Simulation summary

At the LDA level, a (11-20)-oriented surface of trigonal Ga2AlN3 in P3m1, #156 (6.3 Å thick film) shows a calculated minimum direct energy gap of 1.961 eV. Experiment gives Ga2AlN3 (alloy, P63mc) a band gap of 4.09 eV (film, photoluminescence peak).
At the PBEsol level, hexagonal LiIO3 in P6_3, #173 shows a calculated minimum direct energy gap of 3.247 eV.
At the HSE06@PBE level, monoclinic ordered W0.5Mo0.5S2 in Cm, #8 shows a calculated minimum direct energy gap of 2.040 eV. Experiment gives W0.5Mo0.5S2 (alloy, 2H, P63/mmc) a smallest direct gap of 1.94 eV (80 K, reflectance spectroscopy).
According to HSE06, a (001)-oriented surface of γ-SnF2 in P4_12_12, #92 (10.3 Å thick film) (remark: doubtful: the step to a band edge, which was taken from another method's bands, may not hold here) has a calculated minimum direct energy gap of 3.974 eV.
According to LDA, 3R-MoTe2 has a calculated minimum direct energy gap of 1.196 eV. In experiments on MoTe2 (P63/mmc), the smallest direct gap is 1.06 eV (roughly, as the A exciton's energy, at an unstated temperature, by spectroscopic ellipsometry, on exfoliated multilayer flakes).
At the HSE06@PBE level, a two-dimensional (2D) nanosheet of rhombohedral CdCl2 in R-3m, #166 (1 layer thick) shows a calculated minimum direct energy gap of 5.263 eV. Experiment gives bulk CdCl2 (R-3m) a band gap of 6.4 eV (single crystal, near-normal-incidence reflectance).
At the HSE06 level, monoclinic InGa5Te6 in Cm, #8 shows a calculated minimum direct energy gap of 1.306 eV.
At the HSE06@PBE level, a (11-20)-oriented surface of rhombohedral Cs2FI in R-3m, #166 (9.6 Å thick film) shows a calculated minimum direct energy gap of 4.340 eV.
At the HSE06 level, a two-dimensional (2D) nanosheet of monoclinic SbBr3 in C2/m, #12 (4-layer slab) shows a calculated minimum direct energy gap of 2.935 eV.
At the PBE level, a (110)-oriented surface of GaP (9.6 Å thick film) shows a calculated minimum direct energy gap of 1.688 eV. When bulk GaP (F-43m) is measured, the smallest direct gap is 2.78 eV (298 K, at zone centre).
According to HSE06@PBE, rhombohedral ordered Cd0.5Zn0.5S in R3m, #160 has a calculated minimum direct energy gap of 2.234 eV.
According to HSE06, a (001)-oriented slab of OsSe2 (t ≈ 9 Å, outermost Se atoms replaced with Te) has a calculated minimum direct energy gap of 0.791 eV.
At the PBE level, a (11-20)-oriented surface of trigonal MgZn2Te3 in P3m1, #156 (8.7 Å thick film) shows a calculated minimum direct energy gap of 2.094 eV.
According to HSE06@PBE, NaLiAsPN4 in I-4 has a calculated minimum direct energy gap of 5.956 eV.
According to HSE06@PBE, a sheet of W2MoS6 in Cm (1 layer) has a calculated minimum direct energy gap of 2.290 eV.
At the PBE level, a (11-20)-oriented surface of rhombohedral ordered ZnSe0.2Te0.8 in R3m, #160 (4.2 Å thick film) shows a calculated minimum direct energy gap of 2.814 eV.